Computed values

| Formula | Space group | System | Method | Remark | Result | lab value |
|---|---|---|---|---|---|---|
| tetragonal PbZnO2 | P4/nmm | - | PBE+D3(BJ) | - | average volume per atom 18 Å³/atom | - |
| trigonal Zr2S3Se | P-3m1 | - | HSE06@PBE | - | calculated band gap 1.3 eV | - |
| 3R-MoS2 | - | (0001) plane strained biaxially by -0.75% | GW (G₀W₀@PBE) | - | calculated band gap 1.2 eV | - |
| trigonal MnFeCo4Ni2 | P3m1 | (0001) plane strained biaxially by -2% | DFT-PBEsol | - | calculated band gap 0.0 eV | - |
| zeta phase FeZn13 | - | - | DFT-PBEsol | - | a-axis length 10.56 Å; unit-cell edge length b 7.408 Å; cell length c 5.007 Å; ρ_calc 7.827 g cm⁻³; mean nearest-neighbour distance 2.525 Å; angle β between the conventional lattice vectors a and c 101.0 degrees | a = 13.424, b = 7.608, c = 5.061 Å (on the paper's own axes), density 7.18 g/cm³ (monoclinic) |
| B3NP2 | Imm2 | - | GFN1-xTB (tight binding) | - | longitudinal wave velocity of the polycrystalline aggregate 11.87 km/s; aggregate shear-wave velocity V_S 7.413 km/s; Debye temperature from elastic constants 1139 K | - |
| monoclinic Ga5AlN6 | Cm | (100) plane strained biaxially by +3% | PBEsol+D3(BJ) | - | hole effective mass m_h* harmonically averaged over directions 0.406 m_0 | - |
| orthorhombic Al2SnO5 | Pnma | - | rigid-ion Morse (force field) | without LO-TO splitting | ω_max(Γ) 940 cm-1 | - |
| NaCl-type SnSb | - | - | PET-OMAD-S (machine-learned potential) | - | longitudinal wave velocity of the polycrystalline aggregate 3.579 km/s; aggregate shear-wave velocity V_S 1.956 km/s; Debye temperature from elastic constants 213.5 K | SnSb (rhombohedral, incommensurately modulated superlattice, R-3m): Debye temperature 208 K (calorimetric, specific heat) |
| CrO3 | Ama2 | - | DFT-HSE06 | - | calculated band gap 3.4 eV | optical gap 2.0 eV (crystalline) |
| orthorhombic Hf3Ti2NbN6 | Amm2 | +3% uniaxial deformation along [100] | PET-MAD-S 1.6 (machine-learned potential) | - | average volume per atom 11 Å³/atom | - |
| cubic ZnN2O6 | Pa-3 | -1.5% uniaxial deformation along [111] | DFT-PBEsol | - | m_e* 8.82 m_0 | - |
| VAlO3 | R-3 | -4.5% biaxial strain in the (0001) plane, other dimensions held | DFT-PBEsol | - | net spin moment 0.2 Bohr magnetons per atom | - |
| cubic Li2HgBi | F-43m | - | DFT-PBEsol | without LO-TO splitting | ω_max(Γ) 234 cm-1 | - |
| cubic Al4Sb3As | P-43m | - | PBE+SOC | - | hole effective mass m_h* harmonically averaged over directions 0.150 m_0 | - |
| monoclinic LaLuNb2O8 | C2 | - | DFT-r2SCAN | doubtful: it includes the strain energy of another functional's geometry | enthalpy of formation -3.4 eV/atom | - |
| MgSn2O5 | Cmcm | - | LDA+U | - | m_e* 0.26 m_0 | - |
| hexagonal CaHgOS | P6_3mc | (0001) plane strained biaxially by -0.8% | HSE06@PBE | - | calculated E_g^dir 1.747 eV | - |
| CsRbBr2 | R-3m | - | RPBE | - | calculated band gap 4.3 eV | - |
| cubic perovskite SrHfO3 | - | - | DFT-PBEsol | - | average volume per atom 14 Å³/atom | - |
| trigonal W2MoO9 | P-3m1 | (11-20) plane strained biaxially by -1.2% | DFT-r2SCAN | doubtful | m_e* 0.24 m_0 | - |
| hexagonal WMo2N3 | P6_3/mmc | (0001) plane strained biaxially by -2.4% | WC | - | electronic density of states near the Fermi level (within about 0.4 eV) 0.465 states/eV per atom | - |
| monoclinic Hg2SSe | Cm | - | DFT-PBEsol | - | ρ_calc 7.802 g cm⁻³; mean nearest-neighbour distance 2.578 Å | - |
| orthorhombic NbMo3 | Cmmm | +2% uniaxial deformation along [010] | DFT-r2SCAN | - | d_max from Nb to its first coordination shell 2.796 Å; average lateral strain -0.620 % | - |